Computed values

1. C2HgN2S2 (Cmce): HSE06+D3(BJ) computed Eg^dir 2.788 eV
2. Pb2ZnS2Se (Cmc21), -1.5% biaxial strain in the (001) plane, other dimensions held: N12-SX computed Eg^dir 2.239 eV
3. Cd6S5Te (R3): PBEsol computed Eg^dir 0.857 eV
4. Sr3SiO (Imma), +0.5% biaxial strain in the (100) plane: GLLB-SC computed Eg^dir 1.012 eV [experiment: Sr3SiO (Pnma): optical gap = 0.84 eV (from a Tauc plot for a direct gap, at room temperature, by diffuse reflectance, on a pressed powder)]
5. CdSiBr6 (R-3): HSE06 computed Eg^dir 2.212 eV
6. post-aragonite calcium carbonate: M08-HX computed Eg^dir 9.713 eV
7. HfS2Br2 (C2/m), +4.5% biaxial strain in the (001) plane: PBE0 computed Eg^dir 3.279 eV
8. Ba3SiS4O (R3m), at 1 GPa: PBEsol+SOC computed Eg^dir 2.748 eV
9. CsRbOsO4 (I-4): HSE06 computed Eg^dir 2.703 eV, Voigt–Reuss–Hill shear modulus 3.42 GPa, Young's modulus (Voigt–Reuss–Hill average) 9.52 GPa, elastic stiffness constant C11 25.71 GPa, elastic stiffness constant C12 11.22 GPa, elastic stiffness constant C13 10.20 GPa
10. lead zinc tungstate (I4/m): PBEsol computed Eg^dir 2.489 eV
11. Sr3ZrTi2O9 (Cmmm), at 6 GPa: evGW@r2SCAN computed Eg^dir 5.115 eV
12. ScGaN2 (P3m1), at 1.5 GPa: GW (G0W0 from PBE) computed Eg^dir 3.249 eV